At the HSEsol level, AlLiO6Si2 (space group No. 15) shows a shear modulus (isotropic average) of 85.6 GPa, an effective isotropic Young modulus Y of 216 GPa, a Poisson's ratio (polycrystalline average) of 0.260, a stiffness matrix element C11 of 231 GPa, a stiffness matrix element C12 of 102 GPa and a stiffness matrix element C13 of 109 GPa. In the lab, it shows a shear modulus of 72 GPa (spodumene, single crystal, 298 K, isotropic aggregate value) and a Poisson's ratio of 0.26 (spodumene, isotropic Voigt-Reuss-Hill average from single-crystal elastic constants). In the lab, AlLiO6Si2 (keatite type, P41212) shows a Young's modulus of 118 GPa (ceramic). At the r²SCAN0 level, perovskite cesium calcium chloride shows a calculated band gap of 7.89 eV. At the DFT (LDA) level, cubic perovskite KMnF3 (space group Pm-3m) shows a stiffness matrix element C33 of 145 GPa, a stiffness matrix element C44 of 23.3 GPa and a stiffness matrix element C66 of 23.3 GPa. Measurements on it find a C44 of 25.6 GPa (cubic, single crystal, Brillouin scattering). According to DFT (LDA), ilmenite NiTiO3 (space group R-3) (remark: of the electrons alone, at long wavelengths) has a refractive index (RI) of 3.63 and a birefringence Δn of 0.296. At the DFT-r2SCAN level, scheelite-type CaMoO4 (space group I41/a) shows a bulk modulus K of 84 GPa. In experiments on it, the bulk modulus is 80 GPa. According to optB86b-vdW, C15 Co2Sc has a total magnetic moment per atom of 0.55 Bohr magnetons per atom. According to DFT-r2SCAN, B20 MnSi (space group P213) has an atomization energy per atom of 4.27 eV atom⁻¹. At the optB88-vdW level, cubic barium stannate (space group No. 221) shows a shear modulus (isotropic average) of 94.0 GPa, an effective isotropic Young modulus Y of 231 GPa, a Poisson's ratio (polycrystalline average) of 0.229, a stiffness matrix element C11 of 266 GPa, a stiffness matrix element C12 of 79.6 GPa and a stiffness matrix element C13 of 79.6 GPa. When it is measured, the shear modulus is 99.9 GPa (ceramic, 298 K, 95% dense), the Young's modulus is 244 GPa (ceramic, 298 K, 95% dense) and the Poisson's ratio is 0.22 (ceramic, 298 K, 95% dense, derived from measured E and G). At the SCAN level, In3Ru (space group No. 136) shows a longitudinal sound speed of 4.53 km s⁻¹, a transverse sound speed cT of 2.58 km s⁻¹ and a Debye temperature (ΘD) of 302 K. When it is measured, the Debye temperature is 258 K (single crystal, calorimetric, specific heat). At the HSEsol level, MgO (space group Fm-3m) shows a highest Γ phonon frequency (with NAC) of 732 1/cm and a zone-center LO phonon frequency of 732 1/cm. Measurements on MgO (Fm-3m) find a zone-centre LO phonon of 740 cm⁻¹ (single crystal, derived from assignment of two-phonon Raman spectrum, second-order Raman). According to r²SCAN+rVV10, with HSE06's ε∞, orthorhombic yttrium orthoferrite (space group No. 62) has a total (electronic + ionic) dielectric constant of 27.7. At the DFT-PBE level, B6LaNi12 (space group No. 36) shows a longitudinal sound speed of 6.42 km s⁻¹, a transverse sound speed cT of 3.50 km s⁻¹ and a Debye temperature (ΘD) of 531 K. According to PBE+D3, BiTeCl (bismuth tellurochloride) (space group No. 186) has a length of lattice vector a of 4.246 Å and a c-axis lattice parameter of 12.473 Å. Experimentally, BiTeCl (P63mc) has a = 4.245, c = 12.399 Å (hexagonal layered low-pressure phase, single crystal, single-crystal XRD). At the SCAN level, C15 Zn2Zr shows an enthalpy of formation of -0.42 eV atom⁻¹. Experiment gives it a formation enthalpy of -148 kJ/mol (298 K). At the PBE0 level, EuLiPSe4 (space group No. 40) shows an enthalpy of formation of -1.04 eV atom⁻¹. According to rev-vdW-DF2, YTe3 (yttrium tritelluride) (space group No. 63) has a volume of 29.9 Å³/atom.